Computed values

compound & space group & case & method & result & experiment \\
\hline
monoclinic ordered AlP$_{0.25}$As$_{0.25}$Sb$_{0.5}$ & No. 6 & - & PBE & volume 25.9 Å^3/atom & - \\
orthorhombic ordered Ta$_{0.5}$Nb$_{0.5}$N & No. 25 & (010) biaxial strain, ε = +1% & PBE & maximum first-shell bond length around niobium 2.277 Å; perpendicular strain ε$_{⊥}$ along the (010) normal -0.553 % & - \\
α-Si3N4 & P31c & - & PBE0@PBE & calculated band gap 6.83 eV & optical gap = 5.6 eV (powder, diffuse reflectance edge) \\
B1 ScN & - & lattice fixed to that of HfN & PET-MAD-S 1.6 (machine-learned potential) & v$_{L}$ (polycrystal) 9.458 km/s; aggregate shear-wave velocity V$_{S}$ 6.064 km/s; θ$_{D}$ from the mean sound velocity 875.6 K & unstrained ScN (Fm-3m): Debye temperature = 721 K \\